Simulation summary

tetragonal As2 Zn1 [I4122, No. 98], neutral Zn_As, cell size N_atoms = 24
functional: LDA
computed largest E_g near the Fermi energy: 0.210 eV
computed energy separation between the highest filled and lowest empty states: 0.000 eV
experiment: undoped As2 Zn1 (P21/c): band gap 0.98 eV (300 K, exciton line in transmission plus binding energy)

rhombohedral S6 Se1 Zn7 [R3m, No. 160]
functional: GGA-PBEsol
computed largest E_g near the Fermi energy: 1.579 eV
computed energy separation between the highest filled and lowest empty states: 1.579 eV

Ga8TeSe3S4 [Pm], P substituting for S (site 1 of 4), 1 in 8
functional: HSE06+D3(BJ)
computed largest E_g near the Fermi energy: 1.504 eV
computed energy separation between the highest filled and lowest empty states: 0.000 eV

rhombohedral Cd1 Mg1 O7 Zn5 [R3m, No. 160], neutral Cd_Zn (site 1 of 5), cell size N_atoms = 42
functional: HSE06
computed largest E_g near the Fermi energy: 1.955 eV
computed energy separation between the highest filled and lowest empty states: 1.955 eV

orthorhombic As1 Ga4 P2 Sb1 [P2221, No. 17], Te_As, 1 of 4 replaced
functional: r2SCAN+D3(BJ)
computed largest E_g near the Fermi energy: 0.852 eV
computed energy separation between the highest filled and lowest empty states: 0.000 eV

CuSnSbSe3 [P21/m], neutral Sn interstitial, 24-atom cell
functional: HSE06
computed largest E_g near the Fermi energy: 0.271 eV
computed energy separation between the highest filled and lowest empty states: 0.000 eV

tetragonal Li1 Na1 S1 [P4/nmm, No. 129], Pb_Na, 12.5% Pb doping
functional: HSE06
computed largest E_g near the Fermi energy: 1.803 eV
computed energy separation between the highest filled and lowest empty states: 0.870 eV
net magnetic moment of the simulation cell (spin only): 1 μB
maximum local spin moment: 0.310 μB

orthorhombic Cs2 Pt1 S1 Se1 [Imm2, No. 44], Rb_Cs, 6.25% Rb doping
functional: HSE06
computed largest E_g near the Fermi energy: 2.128 eV
computed energy separation between the highest filled and lowest empty states: 2.128 eV

Ga3Al3P4As2 [Cm], neutral P-on-Al antisite (next to 1 As and 3 P), 36-atom cell
functional: HSE06
computed largest E_g near the Fermi energy: 0.749 eV
computed energy separation between the highest filled and lowest empty states: 0.749 eV

orthorhombic Al2 As3 Ga2 P1 [Amm2, No. 38], neutral V_As (site 1 of 2), cell size N_atoms = 32
functional: HSE06
remark: doubtful: the run may have ended in a false, metastable or unconverged electronic or spin state
computed largest E_g near the Fermi energy: 0.516 eV
net magnetic moment of the simulation cell (spin only): 0.000 μB
maximum local spin moment: 0.000 μB

Na2ScTlCl6 [R3], neutral Cl interstitial, 40-atom cell
functional: HSE06
computed largest E_g near the Fermi energy: 2.992 eV
computed energy separation between the highest filled and lowest empty states: 1.020 eV
net magnetic moment of the simulation cell (spin only): 1 μB
maximum local spin moment: 0.285 μB

cubic K1 O3 Ta1 [Pm-3m, No. 221], Cl_O, 1 of 24 replaced
functional: optB88-vdW
computed largest E_g near the Fermi energy: 2.301 eV
computed energy separation between the highest filled and lowest empty states: 0.000 eV
experiment: undoped K1 O3 Ta1 (cubic perovskite, Pm-3m): band gap 3.62 eV (286 K, second of two analyses of same data, Faraday effect)

Ag2GaAlSe4 [I-4], neutral Ag-on-Al antisite, 32-atom cell
functional: r²SCAN
computed largest E_g near the Fermi energy: 1.113 eV
computed energy separation between the highest filled and lowest empty states: 0.000 eV

Sn2InSbTe5 [P21], Hg substituting for Sb, 1 in 4
functional: rVV10
computed largest E_g near the Fermi energy: 0.604 eV
computed energy separation between the highest filled and lowest empty states: 0.000 eV

trigonal Ge3 O9 Ti1 Zr2 [P3, No. 143]
functional: HSE06
computed largest E_g near the Fermi energy: 3.613 eV
computed energy separation between the highest filled and lowest empty states: 3.613 eV

tetragonal Ga1 N1 [P42/mnm, No. 136], neutral V_N, cell size N_atoms = 32
functional: r2SCAN+rVV10
computed largest E_g near the Fermi energy: 2.698 eV
computed energy separation between the highest filled and lowest empty states: 0.000 eV
experiment: undoped Ga1 N1 (hexagonal): band gap 3.4 eV (298 K, direct, approximate)

orthorhombic Ca2 Hf1 O4 [Pbam, No. 55]
functional: DD-PBE0
computed largest E_g near the Fermi energy: 6.386 eV
computed energy separation between the highest filled and lowest empty states: 6.386 eV

trigonal S7 Se1 Sn3 Zr1 [P3m1, No. 156], neutral V_Sn (site 2 of 3), cell size N_atoms = 36
functional: DD-RSH-CAM
remark: doubtful
computed largest E_g near the Fermi energy: 0.800 eV

monoclinic Ag2 S3 Si1 [P21/c, No. 14]
functional: mBEEF
computed largest E_g near the Fermi energy: 2.046 eV
computed energy separation between the highest filled and lowest empty states: 2.046 eV

monoclinic As3 S6 Sc1 [P21/m, No. 11], P_As (site 1 of 3), 1 of 12 replaced
functional: HSE06+D3(BJ)
remark: doubtful: the cells may differ in a second way, such as a distortion that only some of them made, so their differences needn't come from the stated change
computed largest E_g near the Fermi energy: 1.272 eV
computed energy separation between the highest filled and lowest empty states: 1.272 eV

monoclinic K2 Se3 Te1 [P21/c, No. 14]
functional: DD-r2SCANH
computed largest E_g near the Fermi energy: 3.349 eV
computed energy separation between the highest filled and lowest empty states: 3.349 eV

tetragonal Al8 N1 P7 [P-4m2, No. 115]
functional: evGW0@r2SCAN
computed largest E_g near the Fermi energy: 1.801 eV
computed energy separation between the highest filled and lowest empty states: 1.801 eV

Li2ZnGeS4 [Pc], Sb substituting for Ge, 1 in 4
functional: r²SCAN
computed largest E_g near the Fermi energy: 1.436 eV
computed energy separation between the highest filled and lowest empty states: 0.523 eV
experiment: undoped Li2ZnGeS4 (β, monoclinic, Pc): band gap 3.49 eV

rhombohedral H6 Li4 Os1 [R-3c, No. 167]
functional: DD-RSH-CAM
computed largest E_g near the Fermi energy: 5.310 eV
computed energy separation between the highest filled and lowest empty states: 5.310 eV